1. NaSrGaF6 (P2_12_12_1): r²SCAN heat of formation -3.42 eV/atom
2. BiZn2VO6 (Pnma): r2SCAN+rVV10 heat of formation -1.95 eV/atom
3. Ca7Sb3O2 (Cmmm): vdW-DF-cx heat of formation -1.68 eV/atom
4. YNi2Ga5 (Immm): r²SCAN heat of formation -0.51 eV/atom
5. Sr3TaAs3O (Pnma): HSE heat of formation -1.58 eV/atom
6. ilmenite-type sodium niobate: rev-vdW-DF2 heat of formation -2.66 eV/atom; vs experiment: NaNbO3 (orthorhombic perovskite, Pbcm): formation enthalpy -2.692 eV/atom (powder, 298 K, oxide melt solution calorimetry with thermochemical cycle)
7. GaAlSeS2 (Cc): r²SCAN heat of formation -0.94 eV/atom
8. Ba3V2O7 (I4/mmm): r²SCAN heat of formation -2.97 eV/atom
9. Ga4SnSb2Te (I-42m): r²SCAN heat of formation -0.21 eV/atom
10. Rb3ScV2O8 (P-3m1): r²SCAN heat of formation -2.77 eV/atom
11. Fe14CoGa (Cmmm): r²SCAN heat of formation -0.06 eV/atom
12. NaNi2Ge (P6_3/mmc): r²SCAN heat of formation -0.11 eV/atom
13. vanadium oxydifluoride (VOF2) (Cc): r2SCAN+U heat of formation -2.88 eV/atom
14. Ge2SiS6 (Ibam): r2SCANh heat of formation -0.48 eV/atom
15. alpha-gallium germanium telluride: r2SCAN+rVV10 heat of formation -0.28 eV/atom
16. TaNiAs (Pnma): r2SCAN+rVV10 heat of formation -0.48 eV/atom
17. Y3Te2S2 (C2/m): r²SCAN heat of formation -2.02 eV/atom
18. La5S4Br (R-3m): rev-vdW-DF2 heat of formation -2.10 eV/atom
19. MgB2O4 (Pbcn): r2SCAN+rVV10 heat of formation -2.73 eV/atom
20. Sr2PdO3 (Immm): r2SCAN+rVV10 heat of formation -2.35 eV/atom
21. KPt4Ge2 (P4_2/mnm): r²SCAN heat of formation -0.44 eV/atom
22. Ca2PdZn2 (Immm): r²SCAN heat of formation -0.48 eV/atom
23. CaAg3Ga2 (Cmmm): r²SCAN heat of formation -0.25 eV/atom
24. Y2ZrPd3Al3 (Amm2): r²SCAN heat of formation -0.85 eV/atom
25. TlIn5S6 (P2_1/m): r²SCAN heat of formation -0.71 eV/atom
26. Y4Ga2O (P21/m): GGA-PBEsol heat of formation -1.23 eV/atom
27. CaTaB4 (Pbam): r²SCAN heat of formation -0.42 eV/atom
28. beta-silicon nitride: r²SCAN heat of formation -1.28 eV/atom; vs experiment: formation enthalpy -828 kJ/mol (powder, 298.15 K, fluorine combustion calorimetry)
29. Ba2GeSi3O10 (P2_1): r²SCAN heat of formation -2.93 eV/atom
30. NaAl6Sb7Te8Cl24 (P1): r2SCAN+rVV10 heat of formation -1.26 eV/atom
31. Ba2CrTaO6 (P6_3/mmc): r²SCAN heat of formation -3.13 eV/atom
32. Ti10Ga3Sb3 (P-62m): r²SCAN heat of formation -0.54 eV/atom